First-principles data

Ca8LaPt6 in R-3, rhombohedral
functional: r2SCAN
plasma energy ħω_p: 2.60 eV
rms band velocity at the Fermi level: 4.42 ×10⁵ m/s
electrical resistivity times electron MFP: 32.9 ×10⁻¹⁶ Ω m²
min. plasma freq.: 2.50 eV
largest intraband plasma frequency: 2.78 eV
product of resistivity and electron mean free path along the most favourable axis: 28.4 ×10⁻¹⁶ Ω m²

Sr5Pt2In in I4/mcm, tetragonal
functional: r2SCAN
plasma energy ħω_p: 1.75 eV
rms band velocity at the Fermi level: 3.73 ×10⁵ m/s
electrical resistivity times electron MFP: 62.6 ×10⁻¹⁶ Ω m²
min. plasma freq.: 1.74 eV
largest intraband plasma frequency: 1.76 eV
product of resistivity and electron mean free path along the most favourable axis: 62.6 ×10⁻¹⁶ Ω m²

HfGa2 in Imma
functional: r2SCAN
plasma energy ħω_p: 3.09 eV
rms band velocity at the Fermi level: 5.82 ×10⁵ m/s
electrical resistivity times electron MFP: 32.9 ×10⁻¹⁶ Ω m²
min. plasma freq.: 2.89 eV
largest intraband plasma frequency: 3.22 eV
product of resistivity and electron mean free path along the most favourable axis: 28.9 ×10⁻¹⁶ Ω m²

Y2CoRuSi2 in P-4m2, tetragonal
functional: r2SCAN
plasma energy ħω_p: 3.24 eV
rms band velocity at the Fermi level: 4.13 ×10⁵ m/s
electrical resistivity times electron MFP: 20.0 ×10⁻¹⁶ Ω m²
min. plasma freq.: 3.13 eV
largest intraband plasma frequency: 3.47 eV
product of resistivity and electron mean free path along the most favourable axis: 19.8 ×10⁻¹⁶ Ω m²

HoRuB4 in Pbam, orthorhombic
functional: r2SCAN
plasma energy ħω_p: 2.82 eV
rms band velocity at the Fermi level: 4.88 ×10⁵ m/s
electrical resistivity times electron MFP: 31.9 ×10⁻¹⁶ Ω m²
min. plasma freq.: 2.65 eV
largest intraband plasma frequency: 2.94 eV
product of resistivity and electron mean free path along the most favourable axis: 28.5 ×10⁻¹⁶ Ω m²

MoPd3Pt4 in I4/mmm, tetragonal
functional: r2SCAN
plasma energy ħω_p: 4.34 eV
rms band velocity at the Fermi level: 3.57 ×10⁵ m/s
electrical resistivity times electron MFP: 10.4 ×10⁻¹⁶ Ω m²
min. plasma freq.: 3.62 eV
largest intraband plasma frequency: 4.66 eV
product of resistivity and electron mean free path along the most favourable axis: 9.21 ×10⁻¹⁶ Ω m²

Cu5Al2Te7 in C2, monoclinic
functional: r2SCAN+rVV10
plasma energy ħω_p: 2.88 eV
rms band velocity at the Fermi level: 3.87 ×10⁵ m/s
electrical resistivity times electron MFP: 25.6 ×10⁻¹⁶ Ω m²
min. plasma freq.: 2.68 eV
largest intraband plasma frequency: 3.05 eV
product of resistivity and electron mean free path along the most favourable axis: 22.6 ×10⁻¹⁶ Ω m²

LaYPtCu in Amm2
functional: r2SCAN
plasma energy ħω_p: 4.09 eV
rms band velocity at the Fermi level: 4.45 ×10⁵ m/s
electrical resistivity times electron MFP: 14.4 ×10⁻¹⁶ Ω m²
min. plasma freq.: 3.34 eV
largest intraband plasma frequency: 4.47 eV
product of resistivity and electron mean free path along the most favourable axis: 12.4 ×10⁻¹⁶ Ω m²

SrAg6In4 in P-6, hexagonal
functional: r2SCAN
plasma energy ħω_p: 5.49 eV
rms band velocity at the Fermi level: 7.96 ×10⁵ m/s
electrical resistivity times electron MFP: 13.9 ×10⁻¹⁶ Ω m²
min. plasma freq.: 5.09 eV
largest intraband plasma frequency: 6.22 eV
product of resistivity and electron mean free path along the most favourable axis: 11.9 ×10⁻¹⁶ Ω m²

HfN (hafnium(III) nitride) in P63/mmc, hexagonal
functional: r2SCAN
plasma energy ħω_p: 2.55 eV
rms band velocity at the Fermi level: 5.38 ×10⁵ m/s
electrical resistivity times electron MFP: 43.6 ×10⁻¹⁶ Ω m²
min. plasma freq.: 2.09 eV
largest intraband plasma frequency: 3.28 eV
product of resistivity and electron mean free path along the most favourable axis: 29.8 ×10⁻¹⁶ Ω m²
lab value: HfN (Fm-3m): plasma energy = 8.09 eV (film, 295 K, Drude-Lorentz fit to published optical spectra)

ScHf in R-3m, rhombohedral
functional: r2SCAN
plasma energy ħω_p: 3.00 eV
rms band velocity at the Fermi level: 2.84 ×10⁵ m/s
electrical resistivity times electron MFP: 16.4 ×10⁻¹⁶ Ω m²
min. plasma freq.: 1.09 eV
largest intraband plasma frequency: 3.59 eV
product of resistivity and electron mean free path along the most favourable axis: 11.6 ×10⁻¹⁶ Ω m²

CaPd4Zn2In in R-3m, rhombohedral
functional: r2SCAN
plasma energy ħω_p: 6.10 eV
rms band velocity at the Fermi level: 7.53 ×10⁵ m/s
electrical resistivity times electron MFP: 10.3 ×10⁻¹⁶ Ω m²
min. plasma freq.: 5.35 eV
largest intraband plasma frequency: 6.44 eV
product of resistivity and electron mean free path along the most favourable axis: 9.42 ×10⁻¹⁶ Ω m²